DFT results

When Al at the Ge position (Al_Ge) in germanium diselenide (GeSe₂) (space group #164) (1 out of 9) is calculated with r²SCAN+rVV10 (remark: doubtful: it includes the strain energy of another functional's geometry), the substitutional energy is -1.40 eV. When silica (SiO₂) (space group #4) is calculated with DFT-PBE, the smallest interatomic separation is 1.625 Å. Measurements on LiGaTe2 (chalcopyrite, I-42d) find a band gap of 2.31 eV. We ran GLLB-SC on lithium gallium telluride (LiGaTe₂) (space group #115) and found that its computed largest spacing between adjacent energy levels near the Fermi level is 1.443 eV and its computed HOMO-LUMO gap is 1.443 eV. We ran DFT-PBEsol on B2 LiPd(110) surface (6.2 Å thick layer) and found that its γ_surf is 1.23 J/m². We ran DFT-PBEsol on Ni₂CuSn(100) surface (space group #40) (8.5 Å thick layer) and found that its γ_surf is 1.42 J/m². When HfSnO₄(010) surface (space group #65) (13.8 Å thick layer) is calculated with DFT-PBE, the γ_surf is 1.04 J/m². We ran PW91 on a sheet of PbHgTe2 (space group R3m) (1 layer) and found that its me* is 0.07 m0. We ran DFT-PBE on Sc₂InN₃(100) surface (space group #11) (11.1 Å thick layer) (remark: doubtful: it includes the strain energy of another functional's geometry) and found that its γ_surf is 2.35 J/m². We ran HSE06@PBE on InGaAlN₃(010) surface (space group #8) (4.9 Å thick layer) and found that its valence band maximum below the vacuum level is 5.87 eV. When LaTiGe₂(001) surface (space group #63) (6.2 Å thick layer) is calculated with DFT-PBEsol, the γ_surf is 1.45 J/m². When Ti at the Mn position (Ti_Mn) (site 1 of 2) in Mn₃Co₃Sn₂ (space group #38) (doped with 8.33% titanium) is calculated with DFT-r2SCAN (remark: doubtful), the average DOS within approximately ±0.4 eV of the Fermi level is 0.623 states/eV per atom, the spin polarization ratio near the Fermi energy is -33.08 %, the total spin moment per cell is 55.47 μ_B and the highest spin magnetic moment among all atomic sites is 3.372 μ_B. We ran DFT-PBEsol on a neutral O vacancy (site 4 of 4) in CdZnW2O8 (space group P2) (24-atom cell, from the pure elements) and found that its defect formation energy is 4.69 eV. We ran GLLB-SC on ilmenite lithium niobate and found that its directionally averaged hole effective mass (harmonic mean) is 2.083 m0. When LiMnVO₄ (space group #63) is calculated with DFT-PBEsol (remark: not the ground state), the enthalpy of formation is -2.14 eV atom⁻¹. When a neutral Ta vacancy (V_Ta) (6-fold site) in TaMoN₂ (space group #143) (36-atom host supercell) is calculated with DFT-r2SCAN, the average DOS within approximately ±0.4 eV of the Fermi level is 0.359 states/eV per atom. We ran HSE06@PBE on a sheet of HfSSe (space group P3m1) (2 layers) and found that its valence band maximum below the vacuum level is 6.15 eV. When potassium cadmium trichloride (KCdCl₃) (space group #221) is calculated with DFT-PBE, the average volume per atom is 28.8 Å^3/atom. We ran DFT-PBEsol on Mg₃NiC₄(010) surface (space group #71) (8.6 Å thick layer) and found that its E_vac − E_CBM is 3.66 eV. We ran PBE+D3(BJ) on an atomically thin sheet of ordered Hf₀.₈Zr₀.₂Se₂ (space group #12) (1L) and found that its energy of cleavage is 0.44 J/m². When TiCrTa₂O₈ (space group #44) is calculated with CHGNet 0.3.0 (machine-learned potential), the incompressibility is 131 GPa. When neutral Ta on the Ru site (Ta_Ru) in TiTaRu₂ (space group #123) (32-atom host supercell) is calculated with DFT-PBE (remark: doubtful), the average DOS within approximately ±0.4 eV of the Fermi level is 0.595 states/eV per atom. When a neutral Sn vacancy (V_Sn) (site 2 of 3) in ordered Sn₀.₃₇₅Ge₀.₆₂₅ (space group #156) (32-atom host supercell) is calculated with DFT-PBEsol, the mean outward NN displacement Δr around the defect is -0.510 Å and the largest host-atom relaxation distance is 0.516 Å. When neutral Ge on the Si site (Ge_Si) (site 3 of 8) in SnGe₃Si₈ (space group #156) (pure-element reservoirs, 36-atom supercell) is calculated with MACE-MPA-0 (machine-learned potential), the defect formation energy is 0.01 eV. When V3Co2NiSi3 (space group P3m1) is calculated with r²SCAN+rVV10, the average DOS within approximately ±0.4 eV of the Fermi level is 0.404 states/eV per atom, the spin polarization ratio near the Fermi energy is 45.58 % and the highest spin magnetic moment among all atomic sites is 0.829 μ_B. Experimentally, MgTe (F-43m) has a band gap of 3.5 eV (quoted in the Experimental column of Table 1). We ran MS2 on NiAs-type MgTe (space group P63/mmc) and found that its computed VBM–CBM gap is 1.09 eV. When an atomically thin sheet of Janus PtSSe (number of layers: 2) is calculated with rev-vdW-DF2, the computed direct gap Eg,dir is 1.009 eV. When Li₂AgCl₃(010) surface (space group #71) (10.5 Å thick layer) is calculated with DFT-HSE06, the computed VBM–CBM gap is 4.63 eV. We ran PBE+D3(BJ) on an atomically thin sheet of 2H-tin disulfide (space group #164) (number of layers: 3) and found that its energy of cleavage is 0.33 J/m². We ran MACE-MPA-0 (machine-learned potential) on Ge substituting for Si in CaSnSiO5 (space group C2/c) (1 in 4) and found that its substitutional energy is 3.37 eV. We ran PBE+D3 on a neutral Zn interstitial (Znᵢ) in MgHg₂Zn₃S₆ (space group #8) (24-atom host supercell) and found that its computed largest spacing between adjacent energy levels near the Fermi level is 0.795 eV and its computed HOMO-LUMO gap is 0.795 eV. We ran AM05 on N at the O position (N_O) (next to 1 Ge and 2 Si) in ordered Ge₀.₅Si₀.₅O₂ (space group #65) (doped with 12.5% nitrogen and biaxially strained by +2% in the (001) plane (tetragonal {001})) and found that its computed largest spacing between adjacent energy levels near the Fermi level is 1.108 eV and its computed HOMO-LUMO gap is 0.000 eV. We ran DFT-PBE on the (110) surface of NiIn4 (space group Ccce) (11.1 Å film) and found that its electron work function is 3.89 eV.